Simulation summary

Crystal & Space group & Case & Theory & Volume [Å³/atom] & measured \\
\hline
FePtCu & Imm2, #44 & spin-parallel state & AM05 & 12.7 & - \\
Sc$_5$Sb$_4$Se & I4/m, #87 & - & DFT-PBEsol & 23.5 & - \\
CoPtPdNi5 & P4/mmm & - & TM & 11.7 & - \\
HgPb3Se2Te2 & Cmmm & - & DFT-PBEsol & 29.7 & - \\
WRu2Pt & Amm2 & - & BEEF-vdW & 14.9 & - \\
Al5Ga3Sb4As4 & Cm & - & DFT-HSE06 & 26.6 & - \\
Be$_2$Zn$_3$Se$_3$Te$_2$ & R3m, #160 & at 1 gigapascals & MACE-MPA-0 (machine-learned potential) & 23.0 & - \\
SnSeS & P$\bar{4}$m2, #115 & - & r²SCAN+D3(BJ) & 27.6 & - \\
Hg3Cd3SSe5 & P3m1 & - & vdW-DF-cx & 29.0 & - \\
Sr$_2$Ca$_4$SeTe$_5$ & C2/m, #12 & - & DFT-HSE06 & 33.0 & - \\
SbGa4NAs4 & R3m & - & DFT-PBEsol & 21.4 & - \\
cubic SrNbO$_3$ & - & - & DFT-HSE06 & 13.0 & SrNbO3 (Pnma): volume = 13.07 Å³/atom (diffraction) \\
BaScB$_2$O$_6$ & R$\bar{3}$, #148 & - & OFR2 & 12.9 & - \\
In$_3$Ga$_3$P$_2$As$_4$ & P3m1, #156 & - & vdW-DF2 & 27.9 & - \\
WZrSe$_4$ & Cmm2, #35 & - & r²SCAN+rVV10 & 23.2 & - \\
La$_2$GaTe & R$\bar{3}$m, #166 & - & DFT-PBEsol & 31.3 & - \\
Pd$_4$Cu$_5$ & Immm, #71 & - & DFT-HSE06 & 13.4 & - \\
C4H4Cl2 & P-1 & - & r²SCAN+D3(BJ) & 13.1 & - \\
PdAu$_2$AgIn$_2$ & R3m, #160 & - & DFT-PBEsol & 20.8 & - \\
Rb$_2$CaMgAs$_2$ & P$\bar{4}$m2, #115 & - & DFT (LDA) & 29.4 & - \\
Li$_2$InGaSe$_2$Te$_2$ & P1, #1 & - & PET-OMAD-S+D3(BJ) (machine-learned potential) & 25.9 & - \\
Zr$_2$FeAu & Pmc2$_1$, #26 & - & DFT-HSE06 & 18.3 & - \\
Cd$_3$Hg$_2$STe$_4$ & R3m, #160 & - & vdW-DF-C09 & 32.8 & - \\
brownmillerite-type Sr$_2$In$_2$O$_5$ & - & (100) biaxial strain, ε = +1.6% & DFT-PBEsol & 15.7 & unstrained Sr2In2O5 (Ima2): volume = 15.46 Å³/atom (diffraction) \\